First-principles data

Cl [C2/m] by DD-RSH-CAM -> computed band gap Eg 4.85 eV
TaGaO4 [Imm2] by HSE06 -> computed band gap Eg 4.03 eV; vs measured: TaGaO4 (P2/c): band gap 4.61 eV (powder, diffuse reflectance)
vacancy-ordered double perovskite PtCs2Cl6 [Fm-3m], +0.8% strain applied along the [110] axis by evGW0@r²SCAN -> computed band gap Eg 5.04 eV; vs measured: unstrained PtCs2Cl6 (Fm-3m): optical gap 2.16 eV (powder)
CsHI2 [I4/mcm] by HSE06 -> computed band gap Eg 4.79 eV
Ni2MgO3 [C2/m] by GAM -> computed band gap Eg 0.18 eV
pyrochlore V2Lu2O7, treated as non-magnetic by r²SCAN+rVV10 -> computed band gap Eg 0.00 eV
Hg4STe3 [P-43m], biaxially strained by +1.5% in the (001) plane, cell otherwise fixed by GAM -> computed band gap Eg 0.00 eV
GaCoSc2Ge [C2/m], -3% strain applied along the [100] axis by HSE06 -> computed band gap Eg 0.00 eV
AgBC4As4 [P-43m] by HSE03 -> computed band gap Eg 3.29 eV
Al5Ni2Zr [I4/mmm] by HSE06 -> computed band gap Eg 0.00 eV
MgZn5Se2Te4 [P3m1], +1.2% biaxial strain in the (0001) plane by GLLB-SC -> computed band gap Eg 1.44 eV
ThRhAs [F-43m], on the lattice of ThRhSb by HSE06 -> computed band gap Eg 0.76 eV
NbTaN2 [Pm], ordering with Pm symmetry, 33% of pairs unlike by r2SCAN -> computed band gap Eg 0.00 eV
AlBSb2 [R3m] by HSE06 (remark: doubtful) -> computed band gap Eg 0.41 eV
MoWAs2Br2 [P3m1], (0001) plane strained biaxially by +1% by GW (G₀W₀@PBEsol) -> computed band gap Eg 0.81 eV
Re8V [I4/mmm] by PBEsol -> computed band gap Eg 0.00 eV
Ir4Nb3HfCa2 [C222], pressurized to 4 GPa by MGGAC -> computed band gap Eg 0.00 eV
SrCaPb2Se4 [Imma] by r²SCAN0 -> computed band gap Eg 3.40 eV
C34H44 [P-1], pressurized to 1.5 GPa by GW (G₀W₀@r²SCAN) -> computed band gap Eg 3.14 eV
CuIr2Zr2 [C2/c] by r2SCAN -> computed band gap Eg 0.00 eV
ScLu3Ge4 [Cm] by rev-vdW-DF2 -> computed band gap Eg 0.00 eV
HgFeLa2O6 [R-3], in the La2FeZnO6 lattice by HSE06 (remark: doubtful: the run may have ended in a false, metastable or unconverged electronic or spin state) -> computed band gap Eg 2.10 eV
Sc2PtPdGa2 [P-6m2] by HSEsol -> computed band gap Eg 0.00 eV
Al2In3PSb4 [C2] by HSE06 -> computed band gap Eg 1.14 eV